r2SCAN+SOC predicts that the (11-20) surface of SrRhAs [P63/mmc] (4.2 Å film) has a work function Φ of 3.34 eV.

DFT (PBEsol) predicts that the (11-20) surface plane of GdB2 [P6/mmm] (6.5 Å thin film) has an E_surf of 2.02 J/m2.

As measured, CsVCl3 (P63/mmc) has an ordered moment of 1.97 μB (for V, extrapolated to 0 K, by neutron scattering). EV93 gives hexagonal CsVCl3 [P6_3/mmc] (remark: not the ground state) a maximum local spin moment of 2.647 Bohr magnetons.

r2SCAN+D3(BJ)+SOC predicts that W4Mo3 [C2/m] has an electronic DOS in a window of about ±0.4 eV centered on the Fermi energy of 0.478 states/eV per atom.

DFT (PBEsol) gives oxygen replacing nitrogen (site 4 of 4) in Ti5VN3 [Cmmm] (site fraction 1/12) an electronic DOS in a window of about ±0.4 eV centered on the Fermi energy of 0.548 states/eV per atom.

r2SCAN meta-GGA predicts that ordered Ba0.5Sr0.5HBr2 [Pm] (remark: doubtful) has a hole eff. mass (directional harmonic avg.) of 3.245 mₑ.

DFT (PBEsol) predicts that the (010) surface plane of Zr3S [Cmcm] (5.0 Å thin film) has a theoretical band gap Eg of 0.00 eV.

rev-vdW-DF2 predicts that SbAs3P12 [R3m] has a cell volume per atom of 20.5 Å³/atom.